Computed values

When Tl3AsS4 (Pnma) is measured, the volume is 27.39 Å³/atom (diffraction). When Tl3AsS4 (Pnma) is calculated with optB86b-vdW, the volume is 27 Å³/atom. Measurements on SiB6 (Pm-3m) find a volume of 10.06 Å³/atom (diffraction). When cubic silicon hexaboride is calculated with rev-vdW-DF2, the volume is 10 Å³/atom. When delafossite CoPdO2 (R-3m) is calculated with vdW-DF3-opt2, the volume is 10 Å³/atom. In experiments on LaRu2 (Fd-3m), the volume is 19.10 Å³/atom (diffraction). When cubic Laves phase LaRu₂ is calculated with PET-OMATPES (a learned potential that was trained on r2SCAN), at its own relaxed structure and not DFT's, the volume is 19 Å³/atom. Experimentally, BaCoF4 (Cmc21) has a volume of 15.02 Å³/atom (diffraction). When orthorhombic BaCoF₄ (Cmc2₁, #36) is calculated with RPBE, the volume is 17 Å³/atom. When CdI2-type vanadium(II) chloride is calculated with r2SCAN+D4, the volume is 22 Å³/atom. When Nb (Im-3m) is measured, the volume is 18.07 Å³/atom (diffraction). When body-centered cubic niobium is calculated with r2SCAN, at 300 K with vibrations, the volume is 18 Å³/atom. When cubic barium yttrium tantalate (Ba₂YTaO₆) (Fm3̄m, #225) is calculated with revPBE, the volume is 16 Å³/atom.